In the lab, NbS2 (P63/mmc) shows a band gap of 0 eV (a metal, no gap). According to HSE, NbS2 in P-6m2 has a calculated E_gap of 0.00 eV.
At the HSE level, GaTeSe2 in #1 shows a calculated E_gap of 1.42 eV.
According to r2SCAN+U, Bi2Cu5B4O14 in P-1 has a calculated E_gap of 2.17 eV.
According to HSE, Na2PbHf3O8 in R3m has a calculated E_gap of 4.59 eV.
At the HSE level, Ag2MgGaF7 weberite shows a calculated E_gap of 3.80 eV.
At the r²SCAN level, Y3ScCu4 in #123 shows a calculated E_gap of 0.00 eV.
According to HSE, LiY3Si2O8F2 in #15 has a calculated E_gap of 7.15 eV.
According to r²SCAN, GdHg in #221 has a calculated E_gap of 0.00 eV.
According to HSE, Rb2HPO3 in #62 has a calculated E_gap of 6.73 eV.
At the HSE level, PtAuF6 in #15 shows a calculated E_gap of 2.00 eV.
At the HSE level, NaTl3U2S6 in #12 shows a calculated E_gap of 1.87 eV.
At the r2SCAN+U level, Li2SrNpF8 in #5 shows a calculated E_gap of 2.53 eV.
According to HSE, Tl2Zr2SnSe6 in #12 has a calculated E_gap of 1.48 eV.
According to r²SCAN, Zr3Ir2Zn3 in #189 has a calculated E_gap of 0.00 eV.
According to HSE, Sr2MnO3Cl in #129 has a calculated E_gap of 0.78 eV.
According to HSE, RbKCdCl4 in I4mm has a calculated E_gap of 4.62 eV.